Computed values

The (110) surface of Mn2ZnGa (Fm-3m) (8.3 Å film) was studied in LDA, where its WF equals 4.7 eV.

Within r²SCAN, Zr3Sn2Se8 (110) (C2/m) (film thickness 20.0 Å) is found to have a surface energy γ of 0.4 J/m2.

A (101) film of LaOBr (about 14 Å thick, with Y for the outermost La) was studied in PBEsol, where its electron affinity equals 1.5 eV.

ZnAu3Y3Mg2 (Cm) was studied in LDA, where its density of electronic states g(E) within roughly 0.4 eV on either side of the Fermi level equals 0.731 states/eV per atom.

Pd2Sc3 (100) (P4/mbm) (film thickness 10.9 Å) was studied in MS1 (remark: doubtful: it includes the strain energy of another functional's geometry), where its surface energy γ equals 1.5 J/m2.

Within PBEsol+DMFT, PtCoSi (F-43m) is found to have a computed band gap of 0.0 eV.

MnMg2I3Br3 (P1) was studied in LAK (remark: doubtful: it includes the strain energy of another functional's geometry), where its ΔEf equals -1.5 eV atom⁻¹.

Within HSE06, Pt at the Zr position (PtZr) in ZrSe3 (P21/m) (dopant: Pt, 25%) is found to have a computed width of the largest electronic gap close to EF of 0.358 eV and a computed HOMO-LUMO gap of 0.358 eV. Experimentally, ZrSe3 (P21/m) has an optical gap of 1.1 eV (for indirect transitions, at room temperature, from a Tauc plot of absorption, on a single crystal).